DFT results

AgPd2Pt5 (space group Amm2) was studied in GGA-PBEsol, where its compression modulus equals 239 GPa. ordered Mg0.25Zn0.5Cd0.25Te0.25S0.25Se0.5 (space group Pm) was studied in PET-MAD-S 1.6+D3(BJ) (machine-learned potential), where its compression modulus equals 55 GPa. NbNi3 (space group Fmmm) was studied in PET-OMAD-S (machine-learned potential), where its compression modulus equals 211 GPa. Mo3AsP2 (space group P-62c) was studied in GGA-PBEsol, where its compression modulus equals 225 GPa. post-perovskite CaSnO3 was studied in PET-OMAD-S (machine-learned potential), where its compression modulus equals 139 GPa. Measurements on CaSnO3 (Pnma) find a bulk modulus of 167.2 GPa (powder, ultrasonic interferometry). Within DFT-LDA, HgSc2Se4 (space group P-42m) is found to have a compression modulus of 30 GPa. Within PET-OMAD-S (machine-learned potential), Cd4SnSe3Te2 (space group R3m) is found to have a compression modulus of 57 GPa. Within GGA-PBEsol, CsCaLaCl6 (space group P312) is found to have a compression modulus of 12 GPa. Rb4Li2BiSb (space group Amm2) was studied in HSEsol, where its compression modulus equals 14 GPa. Within PET-OMat-S (machine-learned potential), Cu3TaSe3Te (space group R3m) is found to have a compression modulus of 33 GPa. Ag2CuNbTe4 (space group P-42m) was studied in PET-OMAD-S (machine-learned potential), where its compression modulus equals 24 GPa. Cs2Sn2O3 (space group R-3m) was studied in GAM, where its compression modulus equals 20 GPa. Within PET-OMat-S (machine-learned potential), Be2Zn5S5Te2 (space group R3m) is found to have a compression modulus of 61 GPa. Within SOGGA11, NiAlP (space group F-43m) is found to have a compression modulus of 117 GPa. Within PET-MAD-S 1.6 (machine-learned potential), Sr2IrZn (space group Amm2) is found to have a compression modulus of 33 GPa. Within PET-OMAD-S (machine-learned potential), PtTe2 (space group P-3m1) is found to have a compression modulus of 63 GPa. Within GGA-PBEsol, Au2In (space group I4/mmm) is found to have a compression modulus of 113 GPa. AuIn2SnBi (space group P3m1) was studied in HSE06 hybrid DFT, where its compression modulus equals 53 GPa. Within GGA-PBEsol, AgIn2 (space group Fm-3m) is found to have a compression modulus of 58 GPa. LaCu2Al3 (space group P6/mmm) was studied in AM05, where its compression modulus equals 99 GPa. Ag3Au3TaNbS8 (space group C222) was studied in GGA-PBEsol, where its compression modulus equals 35 GPa. Ta2CrMn2Re (space group C2/m) was studied in GGA-PBEsol, where its compression modulus equals 263 GPa. TiW2Ir (space group P4_2/mmc) was studied in GGA-PBEsol, where its compression modulus equals 289 GPa. Cd6SSe2Te3 (space group P3m1) was studied in PET-OMAD-S (machine-learned potential), where its compression modulus equals 45 GPa. LiVS3 (space group Cm) was studied in GGA-PBEsol, where its compression modulus equals 20 GPa. Zr4SnC2As (space group P-6m2) was studied in GGA-PBEsol, where its compression modulus equals 153 GPa. LiAgTa2O6 (space group R3) was studied in GGA-PBEsol, where its compression modulus equals 135 GPa. Within GGA-PBEsol, Ag2AuIn (space group P4/mmm) is found to have a compression modulus of 115 GPa. Cs2PbF6 (space group P-3m1) was studied in PBE0, where its compression modulus equals 19 GPa. Pb2CaSbBr2Cl (space group P4/mmm) was studied in HSE06 hybrid DFT, where its compression modulus equals 32 GPa. Ba4Cd2Sb3P (space group Cm) was studied in PET-MAD-S 1.6 (machine-learned potential), where its compression modulus equals 36 GPa. Na2Mg2SbBi (space group P4mm) was studied in GGA-PBEsol, where its compression modulus equals 27 GPa.